- Ti$_{5}$Ir$_{6}$Zn (C2/m, monoclinic), neutral Zn$_{Ir}$ (next to 4 Ir, 6 Ti and 2 Zn), 24-site supercell: DFT-PBEsol mean density of states in a window of roughly ±0.4 eV centred on E$_{F}$ 0.716 states/eV per atom
- Ag$_{8}$Sb(110) (I4/mmm, tetragonal), 12.3-Å-thick slab: DFT-PBEsol calculated band gap 0.0 eV
- AgBi$_{2}$S$_{3}$F(010) (P2$_{1}$/m, monoclinic), 9.8-Å-thick slab: GAM EA 3.5 eV
- PtZnIn (F$\bar{4}$3m, cubic): DFT-HSE06 (remark: doubtful: it includes the strain energy of another functional's geometry) E$_{f}$ -0.5 eV per atom
- WRh2 (I41/amd): DFT (LDA) mean density of states in a window of roughly ±0.4 eV centred on E$_{F}$ 0.795 states/eV per atom
- TiCoNiZn(110) (F$\bar{4}$3m, cubic), 8.1-Å-thick slab: DFT-HSE06 calculated band gap 0.0 eV
- Sc2TiVO6 (R3): DFT-r2SCAN (remark: not the ground state) max. atomic spin moment m$_{s}$ 2.098 μB
- RuPdO$_{4}$(010) (Cmmm, orthorhombic), 9.5-Å-thick slab: mBEEF (remark: doubtful: it includes the strain energy of another functional's geometry) surface energy per unit area 1.0 J m⁻²
- Ti2ZnAl3 (P63/mmc), (10-10) surface, 8.9 Å film: PBEsol+DMFT maximum long-time d-shell magnetic moment in the paramagnetic phase 0.480 μB, largest instantaneous d-shell moment m$_{inst}$ 1.734 μB, quasiparticle mass enhancement 1/Z 1.326
- AcTlSe2 (R-3m), (10-10) surface, 13.0 Å film: BEEF-vdW VBM depth below vacuum 4.8 eV
- NbMoN$_{2}$ (Pmma, orthorhombic), neutral V$_{Mo}$, 32-atom supercell, elemental reference states: r²SCAN+D3(BJ) (remark: doubtful: it includes the strain energy of another functional's geometry) ΔE$_{f}$ 1.6 eV
- D03 Fe$_{3}$Ge, Bi$_{Ge}$, on 1 of 8 sublattice sites: DFT-PBEsol total spin magnetic moment of the cell 41.2 μB, max. atomic spin moment m$_{s}$ 2.606 μB
- Mo$_{3}$Pd$_{13}$ (Amm2, orthorhombic), Ni$_{Pd}$ (site 1 of 7), on 1 of 26 sublattice sites: DFT-HSE06 mean density of states in a window of roughly ±0.4 eV centred on E$_{F}$ 0.576 states/eV per atom
- wurtzite GaP (P6$_{3}$mc, hexagonal): DFT-HSE06 calculated maximum gap around the Fermi energy 2.252 eV, calculated ε(lowest unoccupied) − ε(highest occupied) 2.252 eV [expt.: GaP (P63mc): band gap 2.19 eV (nanostructure, film, 10 K, photoluminescence excitation)]
- CaCo$_{2}$Sn$_{2}$(100) (I4/mmm, tetragonal), 6.3-Å-thick slab: vdW-DF-cx+SOC net magnetic moment μ 0.4 μB/atom
- FrCdCl$_{3}$ (Pm$\bar{3}$m, cubic), Li$_{Cd}$, on 1 of 8 sublattice sites: r²SCAN+rVV10 energy of substitution 0.8 eV
- Ge$_{2}$Sb$_{4}$SeTe$_{7}$ (Pm, monoclinic), Hg$_{Sb}$ (site 3 of 4), on 1 of 8 sublattice sites: DFT-HSE06 calculated maximum gap around the Fermi energy 0.420 eV, calculated ε(lowest unoccupied) − ε(highest occupied) 0.000 eV
- ordered Ba$_{0.25}$Sr$_{0.75}$O$_{2}$ (Fmmm, orthorhombic): DFT-PBEsol volume 16 Å^3/atom
- Cs3KAg2Sb2 (Pm): MACE-MPA-0 (machine-learned potential) bulk elastic modulus 15 GPa
- MgFeBi$_{2}$O$_{6}$ (R3, rhombohedral), Sb$_{Bi}$ (site 2 of 2), on 1 of 8 sublattice sites: LDA+U mean density of states in a window of roughly ±0.4 eV centred on E$_{F}$ 0.170 states/eV per atom, spin polarization P close to the Fermi level 63.69 %, total spin magnetic moment of the cell 18 μB, max. atomic spin moment m$_{s}$ 4.070 μB
- YBO$_{2}$Se(100) (Cmc2$_{1}$, orthorhombic), 5.6-Å-thick slab: DFT (LDA) VBM depth below vacuum 5.4 eV
- ordered In$_{0.75}$Al$_{0.25}$N (Pc, monoclinic), C$_{N}$ (site 4 of 4), on 1 of 16 sublattice sites: DFT-HSE06 (remark: doubtful) calculated maximum gap around the Fermi energy 0.652 eV
- Sr$_{2}$AgGe$_{2}$(001) (C2/m, monoclinic), 9.8-Å-thick slab: HISS (remark: doubtful: it includes the strain energy of another functional's geometry) surface energy per unit area 1.1 J m⁻²
- IrIn$_{2}$BiO$_{8}$ (Cmmm, orthorhombic): DFT-r2SCAN (remark: not the ground state) length of lattice vector a 6.732 angstrom, b lattice parameter 6.913 angstrom, c-axis lattice parameter 6.536 angstrom
- CoCu$_{4}$, slab model of the (0001) surface, ~10 Å thick ({111} of the parent cubic lattice), outermost Cu replaced by Ag: HSE03 (remark: doubtful) work function φ 4.5 eV
- SrMgPdSi2 (I-4m2): DFT-r2SCAN mean density of states in a window of roughly ±0.2 eV centred on E$_{F}$ 0.300 states/eV per atom
- Mg$_{3}$RhZn$_{8}$ (Cm, monoclinic), neutral V$_{Zn}$ (site 3 of 4), 36-site supercell: DFT (LDA) (remark: doubtful: a label or description may not fit the structure that was computed) mean density of states in a window of roughly ±0.4 eV centred on E$_{F}$ 0.268 states/eV per atom
- Ru3Ir (Imm2), (100) surface, 6.8 Å film: DFT (LDA) work function φ 4.6 eV
- TeAsI (C2/m, monoclinic), Sb$_{As}$, on 1 of 12 sublattice sites: HSE06+D3(BJ) calculated maximum gap around the Fermi energy 1.006 eV, calculated ε(lowest unoccupied) − ε(highest occupied) 1.006 eV
- Sr$_{4}$PbSe$_{5}$(100) (I4/m, tetragonal), 19.6-Å-thick slab: DFT-HSE06 VBM depth below vacuum 4.6 eV
- CrTiZrN3 (I4mm), (110) surface, 6.5 Å film: HSE12 (remark: doubtful: this k-mesh is coarse for a metal) work function φ 2.7 eV
- ZrNb$_{4}$Mn$_{5}$ (P4/mmm, tetragonal): PBEsol+DMFT maximum long-time d-shell magnetic moment in the paramagnetic phase 0.227 μB, largest instantaneous d-shell moment m$_{inst}$ 1.852 μB, quasiparticle mass enhancement 1/Z 1.286